DFT results

Crystal	Space group	Case	Theory	Remark	Result	experiment
PbSrHf$_2$O$_6$	Fm-3m	-	MACE-MPA-0 (machine-learned potential)	-	polycrystalline longitudinal elastic wave velocity v$_l$ 5.816 km s⁻¹; isotropic aggregate V$_S$ 3.262 km s⁻¹; Debye temperature from elastic wave velocities 445.3 K	-
TiGeO4	Pmmm	+2% uniaxial strain along [100], other dimensions held	PW91	-	hole effective mass (harmonic mean over directions) 1.743 m0	-
SnPtS2Se2	-	sheet, +1.2% biaxial strain in its plane	RPBE	doubtful	VBM depth below vacuum 5.9 eV	-
L12 PtNi$_3$	-	at 8 GPa	MEAM (force field)	-	cell volume per atom 12 A^3/atom	-
calcite-type VBO3	R-3c	-	PBEsol	-	cell volume per atom 9 A^3/atom	volume 8.64 Å³/atom (diffraction)
ordered MoSSe$_{0.5}$Te$_{0.5}$	P3m1	-0.5% biaxial strain in the (0001) plane	LDA	without LO-TO splitting	highest phonon wavenumber at q = 0 (without LO–TO splitting) 441 cm^-1	-
ordered Ga$_{0.5}$Al$_{0.5}$P	Cm	+1.2% uniaxial strain along [010]	r2SCAN	-	electron effective mass 0.33 m0	-
zinc-blende GaAs	F-43m	-	PBEsol+D3(BJ)	-	energy relative to the NiAs-type phase -235.5 meV atom⁻¹	-
ordered CoNiSi$_{0.5}$Ge$_{1.5}$	Pm	-	LAK	doubtful: it includes the strain energy of another functional's geometry	E$_{form}$ -0.1 eV atom⁻¹	-
NiI$_2$	-	two-dimensional structure	HSE06	not the ground state	calculated energy gap 2.3 eV	-
brucite MgH2O2	P-3m1	+6.75% shear strain between [0001] and [1-100]	PBE+D3(BJ)	-	nearest-neighbor distance averaged over all atoms 1.195 angstrom; distance from magnesium to the closest atom in its first coordination shell 2.090 angstrom; longest Mg bond length in the first coordination shell 2.103 angstrom	-
cubic perovskite LaAlO$_3$	-	-	LDA	-	E$_{form}$ -3.7 eV atom⁻¹	La2Al2O6 (R-3c): formation enthalpy -3588 kJ/mol (298 K)
GeSb2Se2Te2	I-4m2	at 4 GPa	r2SCAN	-	cell volume per atom 27 A^3/atom	-
Ru$_2$CoNi$_2$Si$_{10}$	R3m	at 12 GPa	r2SCAN	-	relative volume variation -5.594 %	-
Cs$_2$AuInBr$_6$	Fm-3m	at 2 GPa	PBE	-	calculated energy gap 0.0 eV	-
RuCo4Si10	Immm	+0.75% biaxial strain in the (001) plane	PBE	-	calculated energy gap 0.0 eV	-